Simulation summary

## trigonal BaSi2 [P-3m1], -2.4% uniaxial strain along [11-20]
PBEsol results
volume: 24.2 Å³/atom
measured: unstrained BaSi2 (P-3m1): volume = 25.20 Å³/atom (diffraction)

## ZrSn2 [Cmcm]
HSE06 results
lowest optical phonon at the zone centre (negative if imaginary): 73.14 cm⁻¹

## monoclinic Gd₂La₂O₃N [Pm]
r2SCAN results
theoretical band gap: 0.00 eV

## rhombohedral Ga₂Al₅As₅Bi₂ [R3m]
r2SCAN results
formation energy: -0.39 eV/atom

## monoclinic CaSb₂S₃O [Cm], lattice fixed to that of CaIn₂S₃O
DD-r2SCANH results
theoretical smallest direct gap: 1.587 eV

## 2H-niobium disulphide, (0001) plane strained biaxially by +2.4%, remaining dimensions unchanged
LDA (VWN)+SOC results
theoretical band gap: 0.00 eV
measured: unstrained NbS2 (P63/mmc): band gap = 0 eV (a metal, no gap)

## tetragonal aluminum silicide Al₄Si [I4/m]
LDA results
formation energy: 0.08 eV/atom

## tetragonal ordered Sn₀.₇₅Ge₀.₂₅O₂ [P4̄m2], biaxially strained by +1% in the (110) plane
r2SCAN results
volume: 12.9 Å³/atom

## ilmenite-type ZnMnO₃
LDA results
remark: doubtful: it includes the strain energy of another functional's geometry
formation energy: -1.91 eV/atom

## TiSe2 [Pbcn], -2.4% biaxial strain in the (001) plane
PET-OMAD-S (machine-learned potential) results
lowest optical phonon at the zone centre (negative if imaginary): 67.69 cm⁻¹

## base-centered orthorhombic (BCO) NiTi, biaxially strained by -0.5% in the (001) plane
HSE06 results
density of states within about 0.2 eV of the Fermi level: 0.259 states/eV per atom
mean Fermi velocity: 4.050 10⁵ m/s
energy relative to the unstrained cell: 0.310 meV/atom
mean in-plane stress, positive in tension: -1.023 GPa

## Ga7P4Sb3 [R3m]
PET-OMat-S (machine-learned potential) results
shear modulus (Hill average): 32.28 GPa
Young's modulus (Hill average): 81.43 GPa
elastic constant C11: 102.3 GPa
elastic constant C12: 32.64 GPa
elastic constant C13: 32.06 GPa
elastic constant C33: 114.0 GPa

## Hf2Pd3Ag [P4mm]
PBEsol results
elastic constant C33: 276.6 GPa
elastic constant C44: 71.91 GPa
Drude plasma energy (mean over directions): 4.163 eV
Drude plasma energy (in the basal plane): 4.470 eV
Drude plasma energy (along c): 3.470 eV
resistivity times mean free path, ρλ (mean over directions): 17.51 10⁻¹⁶ Ω m²

## orthorhombic Sr-Hf-Ti-Pt compound Sr₃HfTi₂Pt₆ [Cmmm]
AM05 results
remark: doubtful: it includes the strain energy of another functional's geometry
formation energy: -0.75 eV/atom

## NiSi2 [Fm-3m], +1% biaxial strain in the (001) plane
r2SCAN results
theoretical band gap: 0.00 eV

## orthorhombic Li₂PbSSe₂ [Cmc2₁]
PBE0-1/3 results
theoretical smallest direct gap: 3.136 eV
shear modulus (Hill average): 12.62 GPa
Young's modulus (Hill average): 32.99 GPa
Poisson's ratio (Hill average): 0.307
longitudinal speed of sound in a polycrystal: 3.170 km/s
transverse speed of sound in a polycrystal: 1.673 km/s